We ran DFT-r2SCAN on B2 AlFe (remark: doubtful: it includes the strain energy of another functional's geometry) and found that its E_f is -0.11 eV per atom. In the lab, AlFe (Pm-3m) shows a formation enthalpy of -50 kJ/mol (thermochemical measurement). When ordered Hf0.5Ti0.5O2 in Pc, #7 is calculated with DFT (LDA) (remark: doubtful: it includes the strain energy of another functional's geometry), the E_f is -3.69 eV per atom. When HfTiO4 (orthorhombic alpha-PbO2 type, disordered, Pbcn) is measured, the formation enthalpy is -2034 kJ/mol (powder, 298 K, oxide-melt solution calorimetry with tabulated oxide enthalpies). When Mg3Se4Sn in Pm-3m, #221 is calculated with DFT-PBE, the E_f is -0.96 eV per atom. When a 2D sheet of BiIn2Sb in P4mm, #99 (layer count 1) is calculated with MACE-MPA-0 (machine-learned potential) (remark: doubtful: it includes the strain energy of another functional's geometry), the E_f is 0.04 eV per atom. We ran DFT-PBEsol on GaN4ScY2 in R3m, #160 and found that its E_f is -1.39 eV per atom. When CrMo3N4 in P-6m2, #187 is calculated with DFT (LDA) (remark: doubtful: it includes the strain energy of another functional's geometry), the E_f is -0.86 eV per atom. We ran WC on CdMg2O2S2Zn in Pm, #6 (remark: doubtful: it includes the strain energy of another functional's geometry) and found that its E_f is -1.45 eV per atom. When CN2Ta3 in Cm, #8 is calculated with SevenNet-l3i5 (machine-learned potential), the E_f is -0.86 eV per atom. When AlCsH4 in Pnma, #62 is calculated with PET-OMat-S+D3(BJ) (machine-learned potential), the E_f is -0.26 eV per atom. In experiments on AlCsH4 (phase not stated), the formation enthalpy is -165 kJ/mol (298 K). We ran DFT-PBEsol on Sn3Si11C2 in Cm and found that its E_f is 0.33 eV per atom. We ran PET-OMat-S (machine-learned potential) on CdPbSe5Sn2Zn in Cm, #8 and found that its E_f is -0.46 eV per atom. We ran SevenNet-0 (machine-learned potential) on AlIn3P4 in P-43m and found that its E_f is -0.32 eV per atom.